Q: What does PBEsol give for a nanosheet of W3S4Se2 (ε_biax = -1.2% in plane) (remark: doubtful)?
A: The valence band maximum below the vacuum level is 5.21 eV.

Q: What does r²SCAN give for MgZrTa2O8 [P2]?
A: The calculated energy gap is 4.40 eV.

Q: What does PBE give for 4H-Cu [P63/mmc]?
A: The atomic volume is 12.0 Å³/atom.
Experiment gives Cu (Fm-3m) a volume of 11.49 Å³/atom (180 K, diffraction).

Q: What does PBEsol give for a nanosheet of Nb3SnSe2S6 (ε_biax = +1.5% in plane)?
A: The E_strained − E_unstrained is 3.142 meV atom⁻¹ and the mean in-plane 2D stress (positive = tensile) is 1.096 N/m.